Simulation summary

According to optB88-vdW, a sheet of Hf2S3Se (space group Pm) (1 layer) has a theoretical smallest direct gap of 1.097 eV.
According to hybrid DFT (HSE06), the (1 0 0) face of Hg$_{2}$SeTe (space group No. 31) (4.5 Å film) has a theoretical smallest direct gap of 1.929 eV.
At the hybrid DFT (HSE06) level, the (1 0 0) face of Br$_{2}$Cl$_{4}$PdTl$_{2}$ (space group No. 139) (13.9 Å film) shows a theoretical smallest direct gap of 1.784 eV.
According to TASK, a nanosheet of CdFO$_{2}$Sb (space group No. 11) (2 layers) has a theoretical smallest direct gap of 3.538 eV.
According to DFT (LDA), the (1 0 0) face of GaAs (gallium(III) arsenide) (space group No. 136) (10.4 Å film) has a theoretical smallest direct gap of 0.845 eV. In experiments on bulk GaAs (zincblende, F-43m), the band gap is 1.43 eV.
According to DFT (PBEsol), the (0 1 0) face of C$_{4}$Si$_{3}$Ti (space group No. 8) (4.7 Å film) has a theoretical smallest direct gap of 0.224 eV.
According to r2SCAN+D3(BJ)-ATM, the (11-20) surface of CaCdPH (space group P63mc) (8.4 Å film) has a theoretical smallest direct gap of 1.988 eV.
According to HSEsol, a slab cut parallel to the (11$\bar{2}$0) plane of FGeSr (about 8 Å thick (on the ordered crystal's own axes), with Pb for the outermost Ge) has a theoretical smallest direct gap of 0.491 eV.
At the HSE12+SOC level, the (0 0 1) face of BiCoO$_{3}$ (bismuth cobaltate) (space group No. 62) (10.6 Å film) shows a theoretical smallest direct gap of 2.119 eV.
At the hybrid DFT (HSE06) level, the (100) surface of Sn2Te5 (space group C2/m) (17.5 Å film) shows a theoretical smallest direct gap of 1.261 eV.
According to hybrid DFT (HSE06), Ga$_{3}$NP$_{2}$ (space group No. 44) has a theoretical smallest direct gap of 1.131 eV.
At the DFT (r2SCAN) level, the (010) surface of K2PdS2 (space group Cmc21) (11.5 Å film) shows a theoretical smallest direct gap of 0.854 eV.
At the hybrid DFT (HSE06) level, the (0 1 0) face of IrSiTe (space group No. 14) (9.4 Å film) shows a theoretical smallest direct gap of 0.537 eV.
According to hybrid DFT (HSE06), HfO$_{2}$ (hafnium dioxide) (space group No. 12) has a theoretical smallest direct gap of 6.628 eV. Experimentally, HfO2 (monoclinic, P21/c) has a smallest direct gap of 5.61 eV (powder, 300 K, diffuse reflectance).
According to HISS, the (0 1 0) face of O$_{4}$WY (space group No. 15) (10.9 Å film) (remark: doubtful) has a theoretical smallest direct gap of 0.605 eV.
According to HISS, a slab cut parallel to the (100) plane of Ba$_{2}$Cu$_{2}$O$_{3}$ (about 13 Å thick (on the ordered crystal's own axes), with Sr for the outermost Ba) has a theoretical smallest direct gap of 3.803 eV.
According to optB88-vdW, the (11$\bar{2}$0) face of BiCsLiTl (space group No. 160) (4.9 Å film) has a theoretical smallest direct gap of 0.958 eV.
At the DFT (LDA) level, the (110) surface of HfZrO4 (space group I41/amd) (5.3 Å film) shows a theoretical smallest direct gap of 2.114 eV.
At the GLLB-SC level, Ga6P5As (space group P31m) shows a theoretical smallest direct gap of 2.016 eV.
According to hybrid DFT (HSE06), the (0 0 1) face of O$_{3}$OsSr (space group No. 12) (4.1 Å film) has a theoretical smallest direct gap of 0.898 eV.
At the hybrid DFT (HSE06) level, the (0 1 0) face of CaP$_{4}$Sr$_{2}$ (space group No. 43) (12.8 Å film) shows a theoretical smallest direct gap of 1.675 eV.
At the DFT (LDA) level, a nanosheet of Mo$_{3}$S$_{9}$SeW$_{2}$ (space group No. 8) (1 layer) shows a theoretical smallest direct gap of 1.708 eV.
At the hybrid DFT (HSE06) level, the (0 1 0) face of Hg$_{2}$S$_{3}$SeZn$_{2}$ (space group No. 8) (8.0 Å film) shows a theoretical smallest direct gap of 2.370 eV.
According to MVS, AgCl (silver(I) chloride) (space group No. 160) has a theoretical smallest direct gap of 1.949 eV. Experiment gives AgCl (Fm-3m) a smallest direct gap of 5.15 eV.
At the BLYP level, the (1 1 0) face of Mg$_{3}$BN$_{3}$ (magnesium boronitride) (space group No. 123) (4.4 Å film) shows a theoretical smallest direct gap of 1.435 eV.
According to HISS, BaMg2O3 (space group Immm) has a theoretical smallest direct gap of 5.771 eV.
At the HSEsol level, the (10$\bar{1}$0) face of Ge$_{5}$Si (space group No. 189) (11.9 Å film, hydrogen-capped) shows a theoretical smallest direct gap of 1.757 eV.
According to HISS, ZnTe (space group P6422) has a theoretical smallest direct gap of 1.667 eV. When ZnTe (F-43m) is measured, the band gap is 2.26 eV.
According to HSE06+D3, a nanosheet of ZrS$_{3}$ (zirconium trisulphide) (space group No. 11) (2 layers) has a theoretical smallest direct gap of 2.011 eV. Measurements on bulk ZrS3 (ZrSe3 type, P21/m) find a smallest direct gap of 2.57 eV (single crystal, E perpendicular to b, optical absorption).
According to MS2, InGaTe3 (space group P21/c) has a theoretical smallest direct gap of 0.950 eV.
At the DFT (PBEsol) level, the (1 1 0) face of HNSr (space group No. 107) (7.9 Å film) (remark: doubtful: the cell's symmetry or starting geometry may have kept it from a lower structure) shows a theoretical smallest direct gap of 0.906 eV.
According to vdW-DF2, CdS$_{3}$Se$_{2}$Zn$_{4}$ (space group No. 119) has a theoretical smallest direct gap of 1.171 eV.